Calculated properties

## Au1 In1 Pd2 (space group P4/mmm), neutral C interstitial defect, 32-atom cell
GGA-PBEsol results
N(E) within ~0.4 eV of E_F: 0.331 states/eV per atom

## Ru1 Y1 Zn2 (space group I4/mmm), neutral Zn monovacancy, 32-atom cell
r²SCAN results
N(E) within ~0.4 eV of E_F: 0.373 states/eV per atom

## Mo1 Se1 Te3 Zr1 (space group P3m1), neutral Mo monovacancy, 24-atom cell
MGGAC results
N(E) within ~0.4 eV of E_F: 0.539 states/eV per atom

## ZnRhF6 (space group R-3), Bi substituting for Rh, 1 in 4
GGA-PBEsol results
N(E) within ~0.4 eV of E_F: 0.486 states/eV per atom
electron spin polarization in an energy window around E_F: -63.00 %
net spin magnetization integrated over the cell: 3.999 μB
maximum local spin moment: 0.711 μB

## InAlS2 (space group I4/mcm), neutral Al interstitial, 32-atom cell
r2SCAN+SOC results
N(E) within ~0.4 eV of E_F: 0.104 states/eV per atom

## cobalt distannide (space group I4/mcm), substitutional Cu on the Co site, 1 in 8
OFR2 results
N(E) within ~0.4 eV of E_F: 0.520 states/eV per atom

## Ca2 Ga3 Ir4 Sn1 (space group P-4m2), neutral Ga self-interstitial, 30-atom cell
TM results
N(E) within ~0.4 eV of E_F: 0.399 states/eV per atom

## Li2 Tl1 (space group Cmcm)
MS-PBEl results
N(E) within ~0.4 eV of E_F: 0.287 states/eV per atom

## Bi1 Sb2 Sc4 (space group I-42d), neutral Sc self-interstitial, 28-atom cell
HSE results
N(E) within ~0.4 eV of E_F: 0.797 states/eV per atom

## MnRuFeGa (space group R3m), neutral Ga vacancy, 32-atom cell
r²SCAN results
N(E) within ~0.4 eV of E_F: 0.738 states/eV per atom
electron spin polarization in an energy window around E_F: 0.98 %
net spin magnetization integrated over the cell: 2.381 μB
maximum local spin moment: 3.514 μB

## Co11 Pd3 (space group P3m1), substitutional Zn on the Co site (site 9 of 11), 9.09% Zn
LDA (VWN) results
N(E) within ~0.4 eV of E_F: 0.957 states/eV per atom
electron spin polarization in an energy window around E_F: -48.04 %
net spin magnetization integrated over the cell: 16.82 μB
maximum local spin moment: 1.752 μB

## Au2 Ca1 In1 (space group Fm-3m), substitutional Hg on the Au site, 1 in 16
DFT-LDA results
N(E) within ~0.4 eV of E_F: 0.367 states/eV per atom

## Ca1 Ni2 P4 (space group Fddd)
optPBE-vdW results
N(E) within ~0.4 eV of E_F: 0.391 states/eV per atom

## C3 Ge1 Si4 (space group Pm), neutral Si monovacancy (site 4 of 8), 32-atom cell
r²SCAN results
N(E) within ~0.4 eV of E_F: 0.118 states/eV per atom

## Mo1 S7 Se1 Ta3 (space group R3m), neutral antisite Mo on the Ta sublattice (site 2 of 3), 36-atom cell
r2SCAN+D3(BJ) results
N(E) within ~0.4 eV of E_F: 0.474 states/eV per atom

## Co3Sn4 (space group R-3m), neutral Sn vacancy (6-fold site), 28-atom cell
vdW-DF-cx results
N(E) within ~0.4 eV of E_F: 0.925 states/eV per atom
electron spin polarization in an energy window around E_F: -25.27 %
net spin magnetization integrated over the cell: 5.399 μB
maximum local spin moment: 0.991 μB

## BaNbP2O8 (space group P-3m1), Si substituting for P, 25% Si
BEEF-vdW results
N(E) within ~0.4 eV of E_F: 0.307 states/eV per atom

## MgIn9Ga2 (space group P4/mmm), Zn substituting for Ga, 1 in 4
DFT-LDA results
N(E) within ~0.4 eV of E_F: 0.424 states/eV per atom

## ordered Ga0.6Al0.4As (space group C2/m)
HSE results
N(E) within ~0.4 eV of E_F: 0.381 states/eV per atom

## Pt3Pd3GeSi2 (space group P3)
r²SCAN results
N(E) within ~0.4 eV of E_F: 0.205 states/eV per atom

## Au1 Ca2 Pt4 Sn3 (space group P-4m2), neutral Pt monovacancy (site 1 of 3), 30-atom cell
r²SCAN results
N(E) within ~0.4 eV of E_F: 0.436 states/eV per atom

## AlB2-type CrB2 (space group P6/mmm)
r2SCAN+rVV10 results
N(E) within ~0.4 eV of E_F: 0.397 states/eV per atom
electron spin polarization in an energy window around E_F: 63.03 %
maximum local spin moment: 2.138 μB
expt.: ordered moment = 0.5 μB (hexagonal C32 (AlB2-type), single crystal, for Cr, neutron scattering)

## TiV3C2Ge2 (space group P3m1)
DFT-LDA results
N(E) within ~0.4 eV of E_F: 0.615 states/eV per atom

## Ge1 La1 P1 Ru2 (space group I4mm), neutral Ru monovacancy, 25-atom cell
GGA-PBEsol results
N(E) within ~0.4 eV of E_F: 0.497 states/eV per atom